First-principles data

| Compound | Symmetry | Case | Functional | Remark | Result | observed |
|---|---|---|---|---|---|---|
| InGaAl4N6 | P3m1 | -0.75% biaxial strain in the (0001) plane | HSE06@PBE | - | calculated minimum direct energy gap 2.559 eV | - |
| AlGaN<sub>2</sub> | P4/mmm | - | PW91 | - | mean atomic volume 9.2 Å³/atom | - |
| NiZrGe<sub>2</sub> | Immm | - | PET-OMat-S (machine-learned potential) | - | mean atomic volume 17.0 Å³/atom | - |
| ZnCdS<sub>2</sub> | P3m1 | - | PBE0 | - | calculated E<sub>gap</sub> 3.01 eV | - |
| ZnMg<sub>4</sub>S<sub>5</sub> | C2/m | - | DFT (PBEsol) | - | hole effective mass (harmonic mean over directions) 0.631 m_e | - |
| GeSi<sub>3</sub>O<sub>8</sub> | C2 | - | PBEsol+D3(BJ) | - | calculated E<sub>gap</sub> 4.88 eV | - |
| SiGe3C4 | P-43m | -3% biaxial strain in the (111) plane | GFN1-xTB (tight binding) | - | E(ε) − E(0) 29.45 meV/atom; mean in-plane stress σ<sub>∥</sub> (positive = tensile) -13.66 GPa | - |
| LaY2N3 | P-3m1 | - | DFT (PBEsol) | - | bulk elastic modulus 155 GPa | - |
| Cu<sub>4</sub>Ni<sub>3</sub> | I4/mmm | - | DFT-LDA | - | magnetic moment 0.11 μB/atom | - |
| ZnCdCuO<sub>3</sub> | P3m1 | - | SevenNet-l3i5 (machine-learned potential) | - | softest optical mode frequency at q = 0 (negative if unstable) 26.53 cm⁻¹ | - |
| wurtzite zinc telluride | - | - | BLYP | - | mean atomic volume 32.0 Å³/atom | volume 27.59 Å³/atom (diffraction) |
| MoTiGe<sub>2</sub> | P-6m2 | (0001) biaxial strain, ε = +0.8% | r2SCAN meta-GGA | - | mean atomic volume 16.0 Å³/atom | - |
| Mg2Al5 | I4/mmm | on the lattice of In2Al5 | r²SCAN+rVV10 | - | calculated E<sub>gap</sub> 0.00 eV | - |
| CrCoO<sub>3</sub> | R3c | - | r2SCAN meta-GGA | - | highest spin moment of any atom 2.860 Bohr magnetons | - |
| Al<sub>3</sub>PAsSb | P3m1 | - | MS2 | - | hole effective mass (harmonic mean over directions) 0.285 m_e | - |
| SrSnO<sub>3</sub> (strontium tin oxide) | Pm-3m | at 20 GPa | GLLB-SC | doubtful | hole effective mass (harmonic mean over directions) 1.297 m_e | - |